Simulation summary

orthorhombic Sr3AlN3 (strontium aluminum nitride) in Cmce, No. 64 | hybrid DFT (HSE06) | computed Eg (direct) 2.34 eV | computed energy gap including spin-orbit interaction 2.34 eV
rhombohedral CaCdHf2O6 (calcium cadmium hafnium oxide) in R-3, No. 148 | hybrid DFT (HSE06) | computed Eg (direct) 5.35 eV | density ρ 7.53 g/cc | formation energy ΔEcp relative to the most competing phases 13 meV/atom
monoclinic Hg2ZnSe3 (mercury zinc selenide) in Cc, No. 9 | hybrid DFT (HSE06) | computed Eg (direct) 0.57 eV | computed energy gap including spin-orbit interaction 0.46 eV
monoclinic WSeS in Cm, No. 8 | hybrid DFT (HSE06) | computed Eg (direct) 2.11 eV | computed energy gap including spin-orbit interaction 1.60 eV [experiment: WSeS (P3m1): optical gap = 1.84 eV (film, 1 layer, photoluminescence band centre); WSeS (alloy, P63/mmc): optical gap = 1.77 eV (1 layer, micro-photoluminescence peak)]
monoclinic ordered In0.25Ga0.5Al0.25Sb0.125As0.875 in Pm, No. 6 | hybrid DFT (HSE06) | computed Eg (direct) 1.19 eV
trigonal ordered Ga0.75Al0.25Te in P3m1, No. 156 | hybrid DFT (HSE06) | computed Eg (direct) 1.68 eV | computed energy gap including spin-orbit interaction 0.99 eV
trigonal BaAg2SiSe4 in P3_121, No. 152 | hybrid DFT (HSE06) | computed Eg (direct) 2.37 eV
tetragonal In2MoO6 (indium molybdenum oxide) in P4_2/mnm, No. 136 | r²SCANh | computed Eg (direct) 2.18 eV | computed energy gap including spin-orbit interaction 2.18 eV | density ρ 6.39 g/cc